DFT results

formula & space group & system & functional & remark & result & experiment \\
\hline
MgZnO$_{2}$ & Pm & - & PBEsol & - & shortest distance from Zn to its first shell of neighbours 1.969 Å; longest distance from Zn to its first shell of neighbours 1.987 Å & - \\
VSnTe$_{4}$ & P3m1 & - & PBE+D3(BJ) & - & lattice constant a 3.939 Å; lattice constant c 12.27 Å; density 6.848 g/cm³; mean distance to the nearest neighbour 2.828 Å & - \\
GaP & F-43m & on the lattice of InP & PBE+D3(BJ) & doubtful: so small a gap may close between the k-points & theoretical band gap 0.1 eV & unstrained GaP (phase not stated): band gap = 2.26 eV (indirect, approximate) \\
CuSn$_{3}$O$_{4}$ & P4mm & +1.6% biaxial strain in the (001) plane, other dimensions held & PBE+D3(BJ) & - & theoretical band gap 0.0 eV & - \\
Zr$_{4}$AlGe & P-6m2 & - & PBE & - & volume 20 Å³ per atom & - \\
high quartz (SiO$_{2}$) & - & - & r2SCAN+D3(BJ) & doubtful: it includes the strain energy of another functional's geometry & energy of formation -3.1 eV per atom & SiO2 (amorphous, vitreous): formation enthalpy = -903.49 kJ/mol, or -3.1213 eV/atom (298 K) \\
InGaSb$_{2}$ & P3m1 & - & SevenNet-l3i5 (machine-learned potential) & - & shear modulus (Hill average) 14.42 GPa; Young's modulus (Hill average) 37.99 GPa; elastic constant C11 57.52 GPa; elastic constant C12 27.40 GPa; elastic constant C13 21.31 GPa; elastic constant C33 56.62 GPa & - \\
Y$_{3}$Co$_{13}$Si$_{2}$ & P6/mmm & - & PBE & - & energy of formation -0.3 eV per atom & - \\
GaBP$_{2}$ & R3m & +1.6% biaxial strain in the (0001) plane & PBE & - & lattice constant a 3.602 Å; lattice constant c 17.64 Å; density 3.580 g/cm³; mean distance to the nearest neighbour 2.095 Å; shortest distance from Ga to its first shell of neighbours 2.285 Å; longest distance from Ga to its first shell of neighbours 2.362 Å & - \\
RuGa$_{3}$ & P4$_{2}$/mnm & - & GLLB-SC & - & theoretical band gap 0.6 eV & - \\
AuBNBr & P3m1 & on the lattice of AuBNCl & AM05 & - & mean Fermi velocity 2.025 10⁵ m/s & - \\
PbPS$_{3}$ & - & two-dimensional crystal & SCAN & - & ionization potential 6.4 eV & - \\
anatase-type ZrO$_{2}$ & I4$_{1}$/amd & +1.5% uniaxial strain along [001] & r2SCAN & - & volume 14 Å³ per atom & unstrained ZrO2 (P21/c): volume = 11.73 Å³/atom (298 K, diffraction) \\
SnMoS$_{2}$Se$_{2}$ & P3m1 & - & PBE & doubtful & density of states within about 0.2 eV of the Fermi level 0.221 states/eV per atom & - \\
LuNaSSe & I41md & +0.5% uniaxial strain along [110] & PBE+rVV10L & - & mean electron mass 0.37 electron masses & - \\
SnSi$_{4}$C$_{5}$ & P3m1 & - & WC & - & hole mass (harmonic mean over directions) 0.603 m_e & - \\
SrCaPI & P4/mmm & - & PBEsol & - & density of states within about 0.2 eV of the Fermi level 0.142 states/eV per atom; shear modulus (Hill average) 23.59 GPa; Young's modulus (Hill average) 59.02 GPa; elastic constant C11 61.92 GPa; elastic constant C12 34.05 GPa; elastic constant C13 10.73 GPa & - \\
GeBi2Te4 & - & sheet, +1.6% biaxial strain in its plane & optB88-vdW & doubtful & ionization potential 5.5 eV & - \\
InGa$_{2}$Al$_{3}$N$_{6}$ & Cm & +3% uniaxial strain along [100] & PBEsol & - & theoretical band gap 2.2 eV & - \\
Nb2S3Se & P-6m2 & - & LDA & doubtful & density of states within about 0.4 eV of the Fermi level 0.702 states/eV per atom & - \\
CoFe & C2/m & - & EAM (force field) & - & volume 11 Å³ per atom & CoFe (Pm-3m): volume = 11.66 Å³/atom (diffraction) \\
Sb$_{8}$Te$_{3}$Se$_{9}$ & Pm & - & optB88-vdW & doubtful: it includes the strain energy of another functional's geometry & energy of formation -0.2 eV per atom & - \\
SnGe$_{2}$Si$_{3}$N$_{8}$ & Pm & +2.4% biaxial strain in the (010) plane & PBE & without LO-TO splitting & top optical phonon 967 cm⁻¹ & - \\
Rb2InScF6 & Fm-3m & - & PBEsol & - & mean electron mass 1.22 electron masses & - \\
Sc2InAlN4 & C2/m & - & PBE & doubtful: the k-points may have missed a band edge, or a crossing of bands & hole mass (harmonic mean over directions) 0.662 m_e & - \\
ScAlN2 & Pna21 & -2.25% biaxial strain in the (100) plane & PBEsol & - & static permittivity 14 & - \\
MnSe & P6$_{3}$/mmc & +1% uniaxial strain along [0001], other dimensions held & PBEsol & - & net moment 0.0 μB per atom & - \\
orthorhombic perovskite BaTiO$_{3}$ & - & +1.2% biaxial strain in the (001) plane & PBEsol & - & volume 13 Å³ per atom & unstrained BaTiO3 (Amm2): volume = 12.87 Å³/atom (diffraction) \\
TiSi3C4 & P3m1 & - & MACE-MPA-0 (machine-learned potential) & - & volume 11 Å³ per atom & - \\
NbAlN$_{2}$ & P-3m1 & +2.4% biaxial strain in the (0001) plane, other dimensions held & MACE-MPA-0 (machine-learned potential) & - & energy relative to the unstrained cell 21.95 meV/atom; mean in-plane stress, positive in tension 13.86 GPa & - \\
LiAsSe$_{2}$ & R-3m & - & r2SCAN & - & energy of formation -0.6 eV per atom & - \\
PdPtTe$_{2}$ & Pmmm & - & PBEsol & doubtful & lattice constant c 6.772 Å & - \\